Calculated properties

- Y2WO6 (P212121), electrons: r²SCAN + spin-orbit coupling (remark: The electrons are so heavy that they may hop rather than move in bands, which the calculation assumes) highest power factor over relaxation time (300 K) 3.4 ×10¹⁰ W/(m K² s), highest power factor over relaxation time (600 K) 3.5 ×10¹⁰ W/(m K² s), highest power factor over relaxation time (900 K) 3.4 ×10¹⁰ W/(m K² s)
- C(100) [Fd-3m]/NiO(100) [Fm-3m]: r²SCAN+rVV10 interface dipole 1.04 eV
- Y2Ti2O5Se2 (I4/mmm, no. 139): r²SCAN + spin-orbit coupling (remark: The undoped crystal's own electrons and holes change the coefficient by 10 μV/K or more up to 10¹⁹ per cm³ at 600 K and up to 10²⁰ at 900 K, and the second set's often at heavier doping and lower temperature too. Those values, of which some even have their sign reversed, hang on the gap, and on giving electrons and holes the same relaxation time. r2SCAN usually makes a gap too narrow. HSE06 gives these bands a gap of 1.13 eV) undoped Seebeck coefficient with scattering by density of states (900 K) 3 μV/K
- a-ErNbO4/Si3Ge insulator-semiconductor interface: r2SCAN (remark: a learned potential made the glass; this method failed its lab check) insulator density 6.290 g/cm³, insulator's optical permittivity 4.045
- Ge(110) [Fd-3m]/FeSe2(101) [Pnnm]: r²SCAN+rVV10 interface dipole -0.01 eV
- La2Pd3Ge5 (Ibam, no. 72): r2SCAN width of hyperbolic range 0.00 eV
- Ba3ZnRuIrO9 (P-3m1, no. 164): HSE06 calculated band gap 1.3 eV
- monolayer BiOBr on Sb(01-12): r²SCAN+rVV10 spacing 3.453 Å
- α-Li2IrO3 (C2/m): rVV10 spin moment of Ir 0.00 μB [lab value: ordered moment 0.4 μB (for Ir, 5.9 K, neutron powder diffraction)]
- SrZr6O2F22 (P63mc), Cl on O's site, site 2b at 1/3 2/3 0.35, in the growth that favours it most: r²SCAN with HSE06 band edges (remark: The perfect crystal gains by a distortion that a defect or a carrier set off in another calculation, so it is probably unstable at 0 K, and these numbers are for the undistorted form) formation energy with Fermi level at valence band top (charge 0) 0.90 eV
- MgCd4Te5 (R3m, no. 160), p-type conduction: r²SCAN + spin-orbit coupling Seebeck coefficient at 300 K (doping 1e+21 per cm³) 30 μV/K
- TiAuIn (P63/mmc, no. 194): r2SCAN quadrupole coupling size (Au) 146 MHz, highest NQR line (Au) 73.2 MHz
- gamma-Sn3N4, on the r2SCAN structure: an optimally tuned hybrid with spin-orbit coupling calculated band gap 1.6 eV [lab value: band gap 1.55 eV (γ, spinel)]
- amorphous Fe47B29Co19Ta5: r2SCAN (remark: a learned potential made the glass; the density missed its lab check) mean coordination by solid-angle shells 11.975, mean bond length by solid-angle shells 2.423 Å
- diamond (C), substitutional As atom next to a substitutional P atom: r2SCAN transition level above valence band (+2/+1) 2.44 eV
- BiSnBS4 (P21, no. 4): r²SCAN+rVV10 rms displacement at 298 K (Bi, a) 0.123 Å, rms displacement at 298 K (Bi, b) 0.131 Å, rms displacement at 298 K (Bi, c) 0.116 Å, rms displacement at 298 K (Sn, a) 0.128 Å, rms displacement at 298 K (Sn, b) 0.153 Å, rms displacement at 298 K (Sn, c) 0.139 Å
- AgCrP2Se6 (C2): r²SCAN+rVV10 rms displacement along one axis at 0 K (Ag) 0.058 Å, rms displacement along one axis at 0 K (Cr) 0.044 Å, rms displacement along one axis at 0 K (P) 0.047 Å, rms displacement along one axis at 0 K (Se) 0.045 Å
- C12H14O2 (P-1, no. 2): r²SCAN+rVV10 shifted to the HSE06 gap Abbe number 8.1
- ScAlN2 (Pmc21, no. 26), CB electrons: PBEsol on HSE06 bands (remark: Along at least one direction, the mobility isn't converged; The power factor isn't converged with the carriers' mesh of wavevectors) drift mobility at 300 K (a) 110 cm²/(V s), drift mobility at 300 K (b) 82 cm²/(V s), drift mobility at 300 K (c) 45 cm²/(V s)
- Fe6IrPt5 (Immm, no. 71): r2SCAN field gradient Vzz (Ir) 2.77 ×10²¹ V/m², field gradient's asymmetry (Ir) 0.28, quadrupole coupling size (Ir) 54.7 MHz, highest NQR line (Ir) 27.7 MHz
- Y4MgS2 (Cmcm, no. 63): r²SCAN+rVV10 quadrupole coupling size (S) 1.64 MHz, highest NQR line (S) 0.884 MHz
- CsAlO2 (Fd-3m, no. 227), at 300 K: r2SCAN four phonon percent of heat carrying phonons scattering 19
- SrSn(PO4)2 (C2/c), Al on Sn's site, in the growth that favours it most: r²SCAN with HSE06 band edges (remark: further charges may be stable) formation energy with Fermi level at valence band top (charge 0) 1.21 eV
- Cu3TaTeS3 (R3m): GW (G₀W₀@r²SCAN) calculated least direct gap 3.17 eV, calculated band gap with spin-orbit coupling 2.57 eV, calculated least direct gap with spin-orbit coupling 3.15 eV
- wolframite InTaO4, Mg-on-In substitution, in the growth that favours it most: r²SCAN with HSE06 band edges formation energy with Fermi level in mid gap 0.16 eV
- Ba3S2 (R-3m): r²SCAN+rVV10 states at Fermi level 0.59 per eV per atom, unenhanced Sommerfeld coefficient 7.00 mJ/(mol K²)
- ZrRu(110) [Pm-3m]/Pb2ZrTiO6(100) [I4mm] [perovskite (110)]: r²SCAN+rVV10 (remark: this method failed a lab check: work of separation) work of separation 2.81 J/m²
- PbCl2(001) [Pnma]/GeSe(100) [Pnma] stack: r²SCAN+rVV10 with HSE06 band edges (remark: this method missed its lab check) conduction offset (film less substrate) 0.47 eV
- CrVSe3 (R-3, no. 148): r²SCAN + spin-orbit coupling orbital moments (spins along c, Cr) -0.001 μB, orbital moments (spins along c, V) -0.019 μB, orbital moments (spins along c, Se) 0.007 μB, orbital moments (spins along a, Cr) 0.002 μB, orbital moments (spins along a, Se) 0.010 μB
- half-Heusler TiRhSb (F-43m, no. 216), p-type conduction: HSE06 + spin-orbit coupling highest power factor over relaxation time (with a coefficient of at least 100 microvolt per K, 300 K) 15 ×10¹⁰ W/(m K² s)
- Nb3FeN (Cmcm): r²SCAN + spin-orbit coupling magnetic anisotropy constant 0.15 MJ/m³, magnetic anisotropy energy 0.067 meV per magnetic atom
- EuMgH4 (Cmc21): r²SCAN + spin-orbit coupling orbital moments (spins along c, Eu) -0.069 μB